| Compound | Symmetry | Theory | Remark | Energy of formation [eV/atom] | observed |
|---|---|---|---|---|---|
| NbCuSn | Pnma | optPBE-vdW | doubtful: it includes the strain energy of another functional's geometry | 0.02 | - |
| Ta<sub>8</sub>Nb<sub>3</sub> | C2/m | PET-OMat-S (machine-learned potential) | - | 0.00 | - |
| YPdCd | P-62m | optPBE-vdW | doubtful: it includes the strain energy of another functional's geometry | -0.71 | - |
| double perovskite Cs<sub>2</sub>NaYCl<sub>6</sub> | - | PBEsol | - | -2.20 | formation enthalpy = -2400 kJ/mol, or -2.5 eV/atom (ideal cryolite (elpasolite), cubic, single crystal, 298 K, solution calorimetry with thermochemical cycle) |
| ordered Bi<sub>2</sub>Te<sub>2</sub>Se<sub>0.5</sub>S<sub>0.5</sub> | P2/m | r2SCAN+rVV10 | - | -0.35 | - |
| IrPt | I4<sub>1</sub>/amd | PET-MAD-S 1.6 (machine-learned potential) | - | 0.07 | - |
| ordered In<sub>0.125</sub>Ga<sub>0.375</sub>Al<sub>0.5</sub>Sb<sub>0.125</sub>As<sub>0.875</sub> | P1 | LDA | doubtful: it includes the strain energy of another functional's geometry | -0.34 | - |
| beta-MoGe<sub>2</sub> | - | SevenNet-l3i5 (machine-learned potential) | - | -0.17 | - |